First-principles data

When full-Heusler MnCo2Al (+1.6% equibiaxial strain in (110), other strain components zero) is calculated with PBEsol+DMFT, the largest screened d-shell local moment in the paramagnetic phase is 3.242 μB and the max. instantaneous d moment is 3.465 μB. When GeS2 [P4_2/nmc] (under 2 GPa pressure) is calculated with PBEsol+D3(BJ), the volume per atom is 19.8 Å^3/atom. As measured, GeS2 (I-42d) at ambient pressure has a volume of 22.88 Å³/atom (diffraction). When Sn2ZrS3Te3 [P3m1] is calculated with HSE06 (remark: doubtful: it includes the strain energy of another functional's geometry), the enthalpy of formation is -0.59 eV/atom. When C6H16ClIN2Zn [C2/c] (under 3 GPa pressure) is calculated with r2SCAN+D3(BJ), the calculated bandgap is 5.25 eV. We ran SevenNet-0 (machine-learned potential) on LaHfSbO6 [P312] and found that its elastic tensor component C44 is 50.66 GPa, its Poisson's ratio ν_H in the Hill approximation is 0.322, its polycrystalline P-wave velocity is 5.361 km/s, its polycrystalline transverse sound velocity is 2.745 km/s and its θ_D from the mean sound velocity is 374.1 K. When KLi2LaBr6 [R3] is calculated with PBEsol, the volume per atom is 29.2 Å^3/atom. When Pt2PdNi4 [R3m] (spin-unpolarized) is calculated with PBEsol, the volume per atom is 12.6 Å^3/atom. We ran vdW-DF3-opt1 on TiMoReSe6 [Cm] (biaxially strained by -1.2% in the (010) plane) and found that its average DOS within approximately ±0.2 eV of the Fermi level is 0.257 states/eV per atom. We ran PBEsol on ordered Sc0.4In0.4Al0.2N [R3m] (under 20 GPa pressure) (remark: doubtful) and found that its orientationally averaged effective hole mass (harmonic average) is 0.540 m0. When K2AuGaF6 [C2/m] is calculated with HLE17, the calculated E_g (direct) is 4.135 eV. We ran HSE06 on PdHgCu3 [C2/c] and found that its average DOS within approximately ±0.2 eV of the Fermi level is 0.226 states/eV per atom. We ran r2SCAN on ordered Mg0.5Hg0.5Se [C2/c] (remark: doubtful: it relaxed to a cell whose proportions differ from the given one's by over 8%) and found that its enthalpy of formation is -0.81 eV/atom. When Ta2W3Ge [Cmmm] is calculated with r2SCAN, the volume per atom is 16.3 Å^3/atom. When Bi2RuAlO6 [R-3] is calculated with r2SCAN, the volume per atom is 11.7 Å^3/atom. When ordered Mo0.5W0.5O3 [P4mm] (biaxially strained by -3% in the (001) plane) is calculated with r2SCAN, the lowest q = 0 optical phonon frequency ν_opt (minus sign if imaginary) is -165.4 1/cm. We ran HSE06 on NbAl6 [C2/m] and found that its calculated bandgap is 0.00 eV. When InZrN2 [R-3m] is calculated with MS-B86bl (remark: doubtful: it includes the strain energy of another functional's geometry), the ΔE vs. P4/mmm order is 40.20 meV per atom. We ran vdW-DF-C09 on BaPbHgO2Br2 [Cm] (remark: doubtful) and found that its orientationally averaged effective hole mass (harmonic average) is 2.854 m0. When ordered Cd0.5Zn0.5Te [R3m] (biaxially strained by -1% in the (0001) plane) is calculated with PBEsol, the E_strain is 1.763 meV per atom and the avg. in-plane stress (+ = tension) is -0.855 GPa. We ran mBEEF on BaMgNi5P2 [P4/mmm] (+1% axial strain in the [110] direction) and found that its average DOS within approximately ±0.2 eV of the Fermi level is 0.620 states/eV per atom. We ran HSE06 on MnSiN2 [P63/mmc] (remark: not the ground state) and found that its lowest q = 0 optical phonon frequency ν_opt (minus sign if imaginary) is 124.8 1/cm. We ran CHGNet 0.3.0+D3(BJ) (machine-learned potential) on CaI2 [Pnma] and found that its Voigt–Reuss–Hill shear modulus is 4.03 GPa, its VRH-averaged elastic modulus E is 11.27 GPa, its Poisson's ratio ν_H in the Hill approximation is 0.396, its polycrystalline P-wave velocity is 2.407 km/s, its polycrystalline transverse sound velocity is 0.998 km/s and its θ_D from the mean sound velocity is 98.17 K. We ran rev-vdW-DF2+SOC on VCu [Pm-3m] and found that its average DOS within approximately ±0.2 eV of the Fermi level is 1.042 states/eV per atom. When Sr2Ag2SeTeF2 [Cm] is calculated with r2SCANh (remark: doubtful: it includes the strain energy of another functional's geometry), the ΔE vs. P4mm order is 3.050 meV per atom.